First-principles data

formula & space group & case & theory & theoretical energy band gap [eV] & lab value \\
\hline
Sc2AlInN4 & Fmmm & - & DFT (PBE) & 1.33 & - \\
Zn5S2Se2Te & I-4m2 & [001] axis strained by +3%, remaining dimensions unchanged & PBEsol0 & 2.50 & - \\
Ba2BiTaO6 & Pmm2 & - & HSE06@PBE & 3.10 & Ba2BiTaO6 (R-3): band gap = 3.2 eV (film, 40 nm, optical absorption) \\
Pt2Mo-type VNi2 & - & [100] axis strained by +2%, remaining dimensions unchanged & r2SCAN meta-GGA & 0.00 & - \\
SiO2 & P6222 & - & HSE06+D3(BJ) & 7.43 & SiO2 (amorphous): band gap = 9.3 eV (photoconductivity) \\
cubic CaTiO3 & - & - & GW (G0W0 from PBE) & 3.37 & CaTiO3 (Pnma): band gap = 3.5 eV (powder) \\
W4Mo3 & I4mm & - & DFT (PBEsol) & 0.00 & - \\
chalcopyrite CdSiAs2 & I-42d & ε_biax = +4.5% in the (001) plane & WC & 0.16 & unstrained CdSiAs2 (I-42d): band gap = 1.55 eV \\